First-principles data

HoNi4Ga8 (I4/mmm); DFT (PBE); unit-cell edge length a: 8.584 angstrom; unit-cell edge length c: 5.155 angstrom
Sc2In3AlN6 (Amm2), under uniaxial strain of +3% in the [010] direction; DFT (PBEsol); unit-cell edge length a: 4.497 angstrom; length of lattice vector b: 4.689 angstrom; unit-cell edge length c: 13.31 angstrom; D_calc: 6.454 g/cm³; average nearest-neighbor distance: 2.154 angstrom; minimum first-shell distance around In: 2.211 angstrom
Mn3SnAs4O16 (Pm); PBE+U; unit-cell edge length a: 5.136 angstrom; length of lattice vector b: 6.170 angstrom; unit-cell edge length c: 10.50 angstrom; cell angle beta (conventional cell): 90.60 degrees
SnGe2SiO8 (Imm2), at 4 gigapascals; r2SCAN meta-GGA; unit-cell edge length a: 6.200 angstrom; length of lattice vector b: 6.314 angstrom; unit-cell edge length c: 5.818 angstrom; D_calc: 6.125 g/cm³; average nearest-neighbor distance: 1.835 angstrom; minimum first-shell distance around Si: 1.777 angstrom
PtAuSn8 (C222); DFT (PBE); unit-cell edge length a: 6.638 angstrom; length of lattice vector b: 11.76 angstrom; unit-cell edge length c: 6.565 angstrom; D_calc: 8.693 g/cm³; average nearest-neighbor distance: 2.843 angstrom; minimum first-shell distance around Au: 2.917 angstrom
CsK2MnF7 (P4/mbm); PBE+U; unit-cell edge length a: 8.180 angstrom; unit-cell edge length c: 5.845 angstrom
Ag2CuSn (P21/m); r2SCAN meta-GGA; unit-cell edge length a: 4.911 angstrom; length of lattice vector b: 4.565 angstrom; unit-cell edge length c: 6.184 angstrom; D_calc: 9.535 g/cm³; average nearest-neighbor distance: 2.754 angstrom; cell angle beta (conventional cell): 90.01 degrees
Pb2HfMnO6 (P4mm); PBE+U; unit-cell edge length a: 5.636 angstrom; unit-cell edge length c: 4.167 angstrom
GdOsGa3 (Pm-3m); PBE+U; unit-cell edge length a: 6.476 angstrom
hcp Mg (P63/mmc), at 1.5 GPa; r2SCAN meta-GGA; unit-cell edge length a: 3.138 angstrom; unit-cell edge length c: 5.081 angstrom; D_calc: 1.863 g/cm³; average nearest-neighbor distance: 3.120 angstrom; minimum first-shell distance around Mg: 3.120 angstrom; distance from magnesium to the furthest atom in its first coordination sphere: 3.138 angstrom [experimental value: Mg (hex, P63/mmc) at ambient pressure: a = 3.21 Å, density 1.74 g/cm³]
galena (PbS), at 3 gigapascals; r2SCAN meta-GGA; unit-cell edge length a: 5.882 angstrom; D_calc: 7.809 g/cm³; average nearest-neighbor distance: 2.941 angstrom; minimum first-shell distance around Pb: 2.941 angstrom; distance from lead to the furthest atom in its first coordination sphere: 2.941 angstrom; relative volume change: -4.584 % [experimental value: PbS (galena, Fm-3m) at ambient pressure: density 7.4 g/cm³; PbS (rock salt, Fm-3m) at ambient pressure: a = 5.97 Å (298 K)]
GaAl4As5 (Cm), under uniaxial strain of -2% in the [001] direction; r2SCAN meta-GGA; unit-cell edge length a: 13.29 angstrom; length of lattice vector b: 4.032 angstrom; unit-cell edge length c: 9.631 angstrom; D_calc: 4.063 g/cm³; average nearest-neighbor distance: 2.432 angstrom; minimum first-shell distance around As: 2.430 angstrom
ZrMoN2 (P-3m1), -1.5% biaxial strain parallel to (11-20); DFT (PBEsol); unit-cell edge length a: 2.912 angstrom; unit-cell edge length c: 5.720 angstrom; D_calc: 8.397 g/cm³; average nearest-neighbor distance: 2.189 angstrom; minimum first-shell distance around Mo: 2.164 angstrom; distance from molybdenum to the furthest atom in its first coordination sphere: 2.169 angstrom
In2TeSe (R3m); PBE+D3(BJ); unit-cell edge length a: 4.190 angstrom; unit-cell edge length c: 25.45 angstrom; D_calc: 5.615 g/cm³; average nearest-neighbor distance: 2.756 angstrom
HfZr3Se8 (P-4m2), at 1.5 gigapascals; DFT-LDA; unit-cell edge length a: 4.527 angstrom; unit-cell edge length c: 13.05 angstrom; D_calc: 6.732 g/cm³; average nearest-neighbor distance: 2.639 angstrom; minimum first-shell distance around Hf: 2.631 angstrom; distance from hafnium to the furthest atom in its first coordination sphere: 2.953 angstrom
Hf3TiC4 (Pmmm); DFT (PBEsol); unit-cell edge length a: 3.210 angstrom; length of lattice vector b: 4.542 angstrom; unit-cell edge length c: 6.413 angstrom; D_calc: 11.21 g/cm³; average nearest-neighbor distance: 2.248 angstrom; minimum first-shell distance around C: 2.230 angstrom
NaZn2 (P6/mmm); DFT (PBEsol); unit-cell edge length a: 4.606 angstrom; unit-cell edge length c: 2.946 angstrom; D_calc: 4.716 g/cm³; average nearest-neighbor distance: 2.755 angstrom; minimum first-shell distance around Na: 2.946 angstrom; distance from sodium to the furthest atom in its first coordination sphere: 3.040 angstrom
MoVSn2Se8 (Pm), +1.6% biaxial strain parallel to (001); rev-vdW-DF2; unit-cell edge length a: 8.970 angstrom; length of lattice vector b: 3.600 angstrom; unit-cell edge length c: 8.752 angstrom; D_calc: 5.973 g/cm³; average nearest-neighbor distance: 2.597 angstrom; minimum first-shell distance around V: 2.448 angstrom
CaSnO3 (R-3), at 3 GPa; DFT (PBEsol); unit-cell edge length a: 5.472 angstrom; unit-cell edge length c: 15.07 angstrom; D_calc: 5.273 g/cm³; average nearest-neighbor distance: 2.090 angstrom [experimental value: CaSnO3 (R-3) at ambient pressure: a = 5.487, c = 15.287 Å (diffraction); CaSnO3 (perovskite type, Pnma) at ambient pressure: density 5.572 g/cm³ (X-ray cell volume)]
SnPbSi2Ge4 (Fmm2); DFT (PBEsol); unit-cell edge length a: 8.262 angstrom; length of lattice vector b: 8.317 angstrom; unit-cell edge length c: 11.84 angstrom; D_calc: 5.493 g/cm³; average nearest-neighbor distance: 2.503 angstrom; minimum first-shell distance around Pb: 2.632 angstrom
HfTa2ZrSi4 (Pmm2), +1% biaxial strain parallel to (001); r2SCAN meta-GGA; unit-cell edge length a: 3.072 angstrom; length of lattice vector b: 8.592 angstrom; unit-cell edge length c: 5.152 angstrom; D_calc: 9.086 g/cm³; average nearest-neighbor distance: 2.732 angstrom; minimum first-shell distance around Si: 2.692 angstrom
NbSnS4, sheet; DFT (PBEsol); unit-cell edge length a: 3.478 angstrom; length of lattice vector b: 6.418 angstrom; average nearest-neighbor distance: 2.484 angstrom; height difference Δz between the highest and lowest atoms: 2.893 angstrom
Ti4MoCN4 (Imm2), +0.75% uniaxial strain along [010]; DFT (PBE); unit-cell edge length a: 3.009 angstrom; length of lattice vector b: 4.302 angstrom; unit-cell edge length c: 15.20 angstrom; D_calc: 6.001 g/cm³; average nearest-neighbor distance: 2.125 angstrom; minimum first-shell distance around Mo: 2.151 angstrom
Al8P3As5 (Pm), under uniaxial strain of -3.6% in the [001] direction; DFT (PBEsol); unit-cell edge length a: 6.927 angstrom; length of lattice vector b: 3.980 angstrom; unit-cell edge length c: 12.66 angstrom; D_calc: 3.293 g/cm³; average nearest-neighbor distance: 2.382 angstrom; minimum first-shell distance around Al: 2.334 angstrom